Ga$_2$Al$_3$As$_4$Sb [#160], (11$\bar{2}$0)-oriented surface, t$_{film}$ = 4.1 Å by GGA-PBE => theoretical smallest direct gap 1.803 eV
Al$_2$NP [#160], (11$\bar{2}$0)-oriented surface, t$_{film}$ = 3.4 Å by HSE => theoretical smallest direct gap 3.737 eV
Bi3SbSeTe5 [Cm], sheet, 1 layer by GLLB-SC => theoretical smallest direct gap 1.857 eV
alpha-quartz BeF2 [P3121], (0001) surface, 7.0 Å film by r²SCAN => theoretical smallest direct gap 8.068 eV
2H-tungsten disulphide [#194], free-standing 2D crystal, 3-layer slab by HSE06@PBE => theoretical smallest direct gap 2.353 eV; vs experimental value: bulk WS2 (P63/mmc): smallest direct gap 1.98 eV (300 K, A exciton transition energy, exciton binding not added)
rocksalt lead sulphide, (001)-oriented surface, t$_{film}$ = 8.9 Å by HSE06@PBE => theoretical smallest direct gap 1.480 eV; vs experimental value: bulk PbS (rocksalt, Fm-3m): smallest direct gap 0.41 eV (300 K)
monoclinic gallium(II) telluride by PBE+D3 => theoretical smallest direct gap 0.757 eV; vs experimental value: band gap 1.8 eV (layered, 0 K)
CdZnTe$_2$ (cadmium zinc telluride) [#156], (11$\bar{2}$0)-oriented surface, t$_{film}$ = 6.8 Å by GGA-PBE => theoretical smallest direct gap 1.904 eV
Ca$_2$PbO$_4$ (calcium orthoplumbate) [#55] by HSE06@PBE => theoretical smallest direct gap 2.997 eV
Ta$_2$O$_5$ (tantalum(V) oxide) [#65], (110)-oriented surface, t$_{film}$ = 11.0 Å by GGA-PBEsol => theoretical smallest direct gap 2.836 eV; vs experimental value: bulk Ta2O5 (Amm2): band gap 4.0 eV (powder, diffuse reflectance)
potassium nitrate phase IV [#62], (010)-oriented surface, t$_{film}$ = 7.9 Å by DFT-LDA => theoretical smallest direct gap 2.368 eV
Ge₃SSeTe [P3m1, trigonal], (112̄0) slab, 4.0 Å film by r²SCAN => theoretical smallest direct gap 1.404 eV
In5GaSe6 [Cm], sheet, 2 layers by HSE06@PBE => theoretical smallest direct gap 1.707 eV
TaAs (tantalum arsenide) [#109], (100)-oriented surface, t$_{film}$ = 3.5 Å by HSE => theoretical smallest direct gap 0.543 eV
InAl4Sb5 [Imm2], (100) surface, 6.7 Å film by vdW-DF-cx => theoretical smallest direct gap 0.421 eV
YNbO4 [P2/c], (001) surface, 10.6 Å film by HSE06@PBE => theoretical smallest direct gap 5.593 eV; vs experimental value: bulk YNbO4 (monoclinic fergusonite, C2/c): band gap 4.55 eV (powder, UV-vis diffuse reflectance)
TiWO$_5$ (titanium tungsten oxide) [#31], (100)-oriented surface, t$_{film}$ = 3.8 Å by HSEsol => theoretical smallest direct gap 4.247 eV
AlIn$_5$As$_6$ (aluminum indium arsenide) [#8], (010)-oriented surface, t$_{film}$ = 6.4 Å by RPBE => theoretical smallest direct gap 0.842 eV
calcium acetylide-I, (110)-oriented surface, t$_{film}$ = 16.2 Å by GGA-PBEsol => theoretical smallest direct gap 1.316 eV
GaAlSb$_2$ (gallium aluminum antimonide) [#160], (11$\bar{2}$0)-oriented surface, t$_{film}$ = 11.0 Å by PBE0@PBE => theoretical smallest direct gap 1.773 eV
RbAgHfTe$_3$ (rubidium silver hafnium telluride) [#11] by PW91 => theoretical smallest direct gap 0.236 eV
α-germanium monoselenide [#62] by HSE06@PBE => theoretical smallest direct gap 1.417 eV; vs experimental value: smallest direct gap 1.15 eV (single crystal, room-temperature absorption)
LiAsSe$_2$ [#12], (110)-oriented surface, t$_{film}$ = 10.9 Å by HSE06+D3(BJ) => theoretical smallest direct gap 0.940 eV; vs experimental value: bulk LiAsSe2 (Cc): optical gap 1.06 eV (at an unstated temperature)
rocksalt lead(II) selenide [#225], (001)-oriented surface, t$_{film}$ = 18.5 Å by HSE => theoretical smallest direct gap 1.144 eV; vs experimental value: bulk PbSe (rocksalt, Fm-3m): smallest direct gap 0.29 eV (300 K)
YAlO3 [R-3c], (11-20) surface, 5.3 Å film by HSE06@PBE => theoretical smallest direct gap 5.552 eV
AuAlSe2 [Pmn21], sheet, 4 layers by GLLB-SC => theoretical smallest direct gap 1.032 eV
GaAlTe2 [P3m1], sheet, 1 layer by PBE+D3(BJ) => theoretical smallest direct gap 2.199 eV
alpha-quartz silicon dioxide [#154] by RPBE => theoretical smallest direct gap 6.223 eV; vs experimental value: SiO2 (P42/mnm): optical gap 8.75 eV (single crystal, 290 K, optical absorption threshold)
Ti$_2$S$_3$Se [#8], free-standing 2D crystal, 1-layer-thick film by PBE+rVV10L => theoretical smallest direct gap 0.452 eV
ZrO2 [P42/nmc], (100) surface, 3.6 Å film by HSE06@PBE => theoretical smallest direct gap 5.521 eV; vs experimental value: ZrO2 (tetragonal, P42/nmc): smallest direct gap 5.87 eV (film, nanostructure, 5 nm layers in Al2O3 nanolaminate, Al2O3 absorption subtracted, optical transmission and reflection)
TiSiO4 [Cmmm] by GGA-PBEsol => theoretical smallest direct gap 1.009 eV
ScCu$_3$In$_2$O$_6$ (scandium copper indium oxide) [#12], (010)-oriented surface, t$_{film}$ = 4.9 Å by HSE => theoretical smallest direct gap 1.766 eV